Al2Hg3S6 [R3] by r2SCAN => lattice parameter along the a axis 6.993 angstrom, c lattice constant 19.14 angstrom
(11-20) CuPt-ordered AlInP2 surface, film thickness 4.0 Å by LDA => conduction band minimum below the vacuum level 4.0 eV
cristobalite-like BPO4, neutral v_B defect, 30-atom supercell by HSE03 => calculated largest gap near E_F 5.946 eV, calculated energy gap between occupied and unoccupied states 1.255 eV, total magnetic moment per cell 3 Bohr magnetons, maximum local spin moment 0.549 Bohr magnetons
Na2Te [Pnma], (010) surface, 9.6 Å film by PBEsol => conduction band minimum below the vacuum level 2.6 eV
Pt3Co2Fe [P4/mmm] by MACE-MPA-0 (machine-learned potential) => c44 128.1 GPa
(11-20) ZnCdTe2 surface [R3m], film thickness 4.5 Å by PET-MAD-S 1.6 (machine-learned potential) => E_surf 0.2 J/m2
Cd4Te3Se [P-43m] by MACE-MPA-0 (machine-learned potential) => E_form -0.5 eV per atom
TaTiC2 [R-3m] by PBE => electronic density of states near the Fermi level (within about 0.2 eV) 0.287 states/eV per atom, ⟨v_F⟩ 6.900 10⁵ m/s
orthorhombic tridymite (SiO2) [C2221] by PBEsol => lattice parameter along the a axis 4.999 angstrom, b-axis lattice constant 8.876 angstrom, c lattice constant 8.315 angstrom [experiment: a = 5.034, b = 8.755, c = 8.212 Å (diffraction, on the paper's own axes)]
Sr2HfTiO6 [I4/m], Ga substituting for Ti, 1 in 4 by PBEsol => substitutional energy 5.9 eV
TaMoN2, (10-10) film, about 8 Å thick by PBE => calculated VBM–CBM gap 0.0 eV
Ti3CN2 [C2/m], Mn_Ti defect (site 1 of 2), 1 out of 15 by PBEsol => lattice parameter along the a axis 5.165 angstrom, b-axis lattice constant 8.961 angstrom, c lattice constant 2.983 angstrom, mean distance between the dopant and its 6 nearest neighbours 2.091 angstrom, volumetric strain based on volume per atom -0.985 %